Within PBEsol+DMFT at 600 K with a fixed double counting, paramagnetic, Mg₆Ni₁₆As₇ (space group Fm3̄m) is found to have a band gap of the paramagnetic state from DMFT of 0.0 eV, a DMFT mass renormalization of 1.29, a γ_DMFT per f.u. of 30.2 mJ/(mol K²), a maximum instantaneous local moment along a single axis (DMFT) of 0.95 Bohr magnetons and a largest long-time local moment (z component, paramagnetic DMFT) of 0.06 Bohr magnetons.
Within the relaxation of a second structure type (r2SCAN), half-Heusler ScPdSb is found to have a ΔE_g (DFT, original → PbFCl-type structure) of -0.33 eV and a ΔV/V_0 (original phase → PbFCl-type) of -4.9 %.
Sr₃P₆O₆N₈ (space group P3̄) was studied in r²SCAN, where its bulk modulus K equals 95 GPa.
orthorhombic Ca₃AsN was studied in r²SCAN, where its E_f equals -1.30 eV per atom.
Within HSE, half-Heusler LiCaP (space group F4̄3m) is found to have a calculated direct gap E_g^dir of 2.92 eV.
uzonite (tetraarsenic pentasulfide) (scheme: MBD, parts: molecules) was studied in HSE06+MBD (on r2SCAN+rVV10's structures), where its E_latt (HSE06+MBD) equals 102.0 kJ/mol.
CdGaSbTe (space group Pmn2₁) (light: lamp, lifetime: 1, gap: HSE06, bands: semilocal) was studied in AMSET (on r2SCAN's bands), where its electron drift mobility in the PV cell equals 4097.0 cm²/(V s) and its hole drift mobility in the PV cell equals 224.4 cm²/(V s).
Within r²SCAN, ThCoSi₃ (space group I4mm) is found to have a total magnetic moment per atom of 0.00 μB per atom.
Within r²SCAN, Bi₂O₂(SO₄) (space group C2/c) is found to have a volume per atom of 13.1 Å³/atom.
Within r²SCAN, Na₂H₄Te₂O₇ (space group P1̄) is found to have a G of 15 GPa and a modulus of elasticity of 38 GPa.
Within r2SCAN+rVV10, CaSb₂F₈ (space group C2/m) is found to have an E_f of -2.97 eV per atom.
Within r²SCAN, the (110) facet of Li₂PtAl (space group F4̄3m) is found to have an electron work function of 3.87 eV.
Y4NiMn3O12 (space group P-1) was studied in r2SCANh, where its calculated direct gap E_g^dir equals 1.42 eV, its density ρ equals 5.84 g/cm³ and its signed distance to the hull of all other phases (positive above) equals 10 meV per atom.
The (101̄2) facet of SrCuBi (space group P6₃/mmc) was studied in r²SCAN, where its electron work function equals 3.43 eV.
Cu4Te3S (space group Pmn21) was studied in r2SCAN+rVV10, where its total magnetic moment per atom equals 0.00 μB per atom.
potassium cyanamide (space group C2/m) was studied in r2SCAN+rVV10, where its density ρ equals 2.24 g/cm³, its signed distance to the hull of all other phases (positive above) equals -167 meV per atom and its cohesive energy equals 4.46 eV per atom.
The (101) facet of alpha-BaZr(PO₄)₂ (space group C2/m) was studied in r2SCAN+rVV10, where its surface energy equals 0.79 J/m2.
FeNbTe₂ (space group P2₁/c) was studied in r2SCAN+rVV10, where its volume per atom equals 23.8 Å³/atom. When it is measured, the volume is 22.91 Å³/atom (293 K, diffraction).
Within r²SCAN, YFe5B2 (space group Immm) is found to have a density ρ of 6.87 g/cm³, a signed distance to the hull of all other phases (positive above) of 27 meV per atom, a cohesive energy of 5.19 eV per atom and an electronic DOS g(E_F) of 0.37 per eV per atom.
Ca3MgSi2O8 (space group P21/c) was studied in r²SCAN, where its bulk modulus K equals 111 GPa.
PbSe₃ (space group P2₁/m) was studied in r2SCAN+rVV10, where its bulk modulus K equals 20 GPa.
Within r²SCAN, the (213̄1) facet of HoNiAl (space group P6̄2m) (without spin polarization) is found to have a surface energy of 1.57 J/m2.
Sr₂PtH₆ (space group Cmce) was studied in the RPA on a reaction (on r2SCAN's orbitals), where its RPA decomposition energy per H₂ released equals 0.80 eV per molecule.
Within r²SCAN, MnCo5Ga2 (space group I4/mmm) is found to have a mass of S taken up in step 1 relative to initial sample mass of 6.6 %.